Computed values

[AM05] Pd2NiTi2 (#8) (remark: doubtful: it includes the strain energy of another functional's geometry): energy of formation = -0.5 eV/atom
[r²SCAN+SOC] Cd2CaNa2Te4 (#12) (remark: doubtful: it includes the strain energy of another functional's geometry): energy of formation = -1.0 eV/atom
[PBEsol] LaNa2CsBr6 (#146): bulk modulus = 13 GPa
[PBEsol] SnGe4S2Te3 (#8) (remark: without LO-TO splitting): top optical phonon = 249 cm-1
[PBEsol] CdIrZn2 (I-4m2): volume = 15 Å³/atom
[r2SCAN] SnCaBa2Te4 (#10): calculated band gap = 1.8 eV
[r2SCAN] wurtzite CdSe (#186): volume = 29 Å³/atom; vs measured: volume 28.05 Å³/atom (diffraction)
[BEEF-vdW] Ir7Fe (#225), 15 GPa (remark: not the ground state): volume = 14 Å³/atom
[rVV10] alpha-As2Se3, ε_biax = +1.5% in the (010) plane: lowest optical phonon at the zone centre (negative if imaginary) = 16.04 cm⁻¹
[r2SCAN] Pt4Ge (#65): density of states within about 0.4 eV of the Fermi level = 0.519 states/eV per atom, highest zone-centre vibration of the computed cell = 256.4 cm⁻¹
[PBEsol on HSE06 bands with spin–orbit coupling] Al2GaP3 (#156), ε_[0001] = -2.4%, uniaxial: electron mobility at 300 K (mean over directions) = 432.1 cm²/(V s), electron mobility at 300 K (along the stress) = 324.8 cm²/(V s), electron mobility at 300 K (across the stress, on average) = 485.8 cm²/(V s), hole mobility at 300 K (mean over directions) = 300.8 cm²/(V s)
[PBEsol+DMFT] Nb2CuSb3 (#115), ε_[001] = +0.75%, uniaxial: largest lasting moment of a d shell in the paramagnet = 0.194 μB, largest instantaneous moment of a d shell = 1.769 μB, mass enhancement of the quasiparticles = 1.139